First-principles data

Q: What does r2SCAN meta-GGA give for RuIrSi2 (P4/mmm) (lattice parameters set to RuCoSi2 values)?
A: The average DOS within approximately ±0.2 eV of the Fermi level is 0.563 states/eV per atom and the Fermi velocity averaged over the Fermi surface is 3.963 10⁵ m/s.

Q: What does DFT (PBEsol) give for sinoite (disilicon dinitride oxide) (uniaxially strained by +1% along [010]) (remark: without LO-TO splitting)?
A: The top zone-centre optical mode is 1062 cm^-1.

Task: estimate the DFT (PBEsol) result for Ga (Cmce) (+5.4% shear strain between [010] and [001]).
Answer: electron-phonon coupling strength λ 0.423 and conduction-electron mean free path at 300 K 12.82 nm
Experimentally, unstrained Ga (Cmce) has an electron–phonon coupling constant of 0.4 (by McMillan's formula, from Tc and Debye temperature, mu* = 0.1).

Q: What does mBJ give for α-lithium oxide ((001) in-plane biaxial strain of +1%)?
A: The harmonic mean of the directional hole effective masses is 1.764 m0.

Q: What does DFT (PBEsol) give for HfOS (P213)?
A: The harmonic mean of the directional hole effective masses is 0.583 m0, the modulus of rigidity (Hill average) is 61.75 GPa, the isotropic Young's modulus in the Voigt–Reuss–Hill (VRH) scheme is 163.4 GPa, the elastic stiffness c11 is 232.5 GPa and the elastic stiffness c12 is 115.1 GPa.

Task: estimate the PBE+D3(BJ) result for 2H-SnS2 (P-3m1).
Answer: harmonic mean of the directional hole effective masses 0.701 m0, modulus of rigidity (Hill average) 22.97 GPa, isotropic Young's modulus in the Voigt–Reuss–Hill (VRH) scheme 56.69 GPa, elastic stiffness c11 125.4 GPa and elastic stiffness c12 32.66 GPa

Task: estimate the DFT (PBEsol) result for InBP2 (P3m1) (on the lattice of GaBP2).
Answer: lowest q = 0 optical phonon frequency ν_opt (minus sign if imaginary) -71.42 cm^-1

Task: estimate the PET-OMAD-S (machine-learned potential) result for NbAs2 (C2/m) (remark: without LO-TO splitting).
Answer: top zone-centre optical mode 276 cm^-1
In experiments on it, the highest zone-centre phonon is 300 cm⁻¹ (monoclinic, single crystal, 10 K, polarized Raman scattering).